Simulation summary

[HSE03+SOC] Ta2V3Ni (space group R-3m): calculated band gap = 0.00 eV
[DFT (PBEsol)] MgB₂SiO₆ (space group #148): energy of formation = -2.68 eV per atom
[RPA@r2SCAN] HfRuAl₂ (space group #216): energy of formation = -0.49 eV per atom
[r2SCAN+D3(BJ)] GeCu₂O₄ (space group #15): largest spin moment on one atom = 0.686 μB [expt.: GeCu2O4 (I41/amd): ordered moment = 0.89 μB (for Cu, 2 K, neutron powder diffraction)]